Simulation summary

Q: What does PW91 give for LaPd₂Si₂ [I4/mmm, No. 139]?
A: The density of states within about 0.2 eV of the Fermi level is 0.518 states/eV per atom.

Q: What does PET-MAD-S 1.6 (machine-learned potential) give for In₂NP [P3m1, No. 156]?
A: The shear modulus (Hill average) is 35.98 GPa, the Young's modulus (Hill average) is 95.22 GPa, the elastic constant C11 is 141.7 GPa, the elastic constant C12 is 64.99 GPa, the elastic constant C13 is 55.22 GPa and the elastic constant C33 is 176.4 GPa.

Task: estimate the PBE result for RbZn4As3 [P4/mmm] (-0.75% biaxial strain in the (001) plane).
Answer: energy relative to the unstrained cell 0.723 meV/atom and mean in-plane stress, positive in tension -0.633 GPa

Task: estimate the MACE-MPA-0 (machine-learned potential) result for CaZrMoO₆ [P312, No. 149] (remark: without LO-TO splitting).
Answer: highest zone-center phonon 703 cm-1

Task: estimate the PBE result for ScInSi₂O₇ [C2, No. 5] (-2% biaxial strain in the (010) plane).
Answer: hole mass (harmonic mean over directions) 2.333 m_e

Q: What does PBE give for HfSiO4 [F-43m] (remark: doubtful)?
A: The volume is 23.3 Å³/atom.
Experiment gives HfSiO4 (I41/amd) a volume of 10.73 Å³/atom (diffraction).

Q: What does PBE give for rock salt zinc telluride?
A: The density of states within about 0.2 eV of the Fermi level is 0.493 states/eV per atom and the mean Fermi velocity is 6.653 10⁵ m/s.

Task: estimate the PBEsol result for a two-dimensional (2D) nanosheet of Re₂VS₄Se₂.
Answer: lattice constant a 3.130 Å, lattice constant b 16.67 Å, mean distance to the nearest neighbour 2.371 Å, height between the outermost atoms 3.220 Å, shortest distance from S to its first shell of neighbours 2.317 Å and longest distance from S to its first shell of neighbours 2.414 Å

Q: What does MACE-MPA-0 (machine-learned potential) give for SnGe4Se5 [I4/mmm]?
A: The formation energy is -0.25 eV/atom.

Task: estimate the PBE result for Cs3BiSbBr9 [P3m1] (-2.4% uniaxial strain along [1-100]).
Answer: electron effective mass 0.43 m_e

Task: estimate the PW91 result for In2Al3P3As2 [R3m] (+2.4% biaxial strain in the (0001) plane).
Answer: computed smallest direct gap 1.212 eV

Task: estimate the r²SCAN result for AgMnInF₆ [P321, No. 150].
Answer: largest spin moment on one atom 4.630 μB

Task: estimate the optB88-vdW result for GeSb₂SeTe₃ [R3m, No. 160] (-0.75% uniaxial strain along [11-20]).
Answer: volume 31.4 Å³/atom

Q: What does MACE-MPA-0 (machine-learned potential) give for InYO₃ [P3m1, No. 156]?
A: The lowest optical phonon at the zone centre (negative if imaginary) is 106.6 cm⁻¹.

Task: estimate the r²SCAN result for Ni₂CN [P4/mmm, No. 123].
Answer: computed band gap 0.00 eV

Q: What does SevenNet-0 (machine-learned potential) give for TaIrCoAl [P4mm]?
A: The shear modulus (Hill average) is 42.51 GPa, the Young's modulus (Hill average) is 121.6 GPa, the elastic constant C11 is 320.9 GPa, the elastic constant C12 is 268.4 GPa, the elastic constant C13 is 279.8 GPa and the elastic constant C33 is 341.8 GPa.

Task: estimate the PBE+D3(BJ) result for TaMo₃S₈ [P6̄m2, No. 187] (-1.5% biaxial strain in the (0001) plane).
Answer: strain normal to the (0001) plane 0.469 %

Q: What does PET-OMAD-S (machine-learned potential) give for ZrRuSi [P6̄2m, No. 189] (-3% biaxial strain in the (0001) plane)?
A: The energy relative to the unstrained cell is 22.45 meV/atom and the mean in-plane stress, positive in tension is -8.238 GPa.

Q: What does PBE+D3(BJ) give for ordered WS₀.₂₅Se₁.₇₅ [P3m1, No. 156] (-2% uniaxial strain along [11-20])?
A: The hole mass (harmonic mean over directions) is 1.047 m_e, the energy relative to the unstrained cell is 5.250 meV/atom and the uniaxial stress, positive in tension is -4.339 GPa.

Task: estimate the PBE result for hexagonal zinc sulfide.
Answer: computed band gap 2.29 eV
Measurements on ZnS (P63mc) find a band gap of 3.91 eV (2H, 2 K, gap at Gamma).

Task: estimate the PBE result for FeRhC [Pnma, No. 62].
Answer: volume 10.1 Å³/atom

Q: What does PBEsol give for La₂PdSi₆ [Amm2, No. 38]?
A: The density is 5.138 g/cm³, the mean distance to the nearest neighbour is 2.527 Å, the lattice constant a is 4.066 Å, the lattice constant b is 3.958 Å, the lattice constant c is 22.20 Å and the mean distance from the Pd site to its 5 nearest neighbours is 2.426 Å.

Task: estimate the PBE+D3(BJ) result for HfO2 [P-3m1].
Answer: computed band gap 4.55 eV
In the lab, HfO2 (phase not stated) shows a band gap of 6.0 eV.

Task: estimate the PBEsol result for ordered In₀.₅Ga₀.₅As [Cm, No. 8].
Answer: formation energy -0.24 eV/atom